MgZnO2 [I41/amd] was studied in SCAN, where its computed minimum direct energy gap equals 3.806 eV. Measurements on MgZnO2 (alloy, P63mc) find a band gap of 4.5 eV (film). Within HSE12s, the (10-11) surface plane of trigonal Ce2 N2 Se1 [P-3m1] (thickness t = 15.1 Å) is found to have a computed minimum direct energy gap of 1.501 eV. Within HSE06+D3(BJ), a two-dimensional crystal of monoclinic In2 Sb2 Se3 Te3 [C2/m] (2L) is found to have a computed minimum direct energy gap of 1.203 eV. Pb3Se2Te [P-3m1] was studied in DFT-HSE06, where its computed minimum direct energy gap equals 0.943 eV.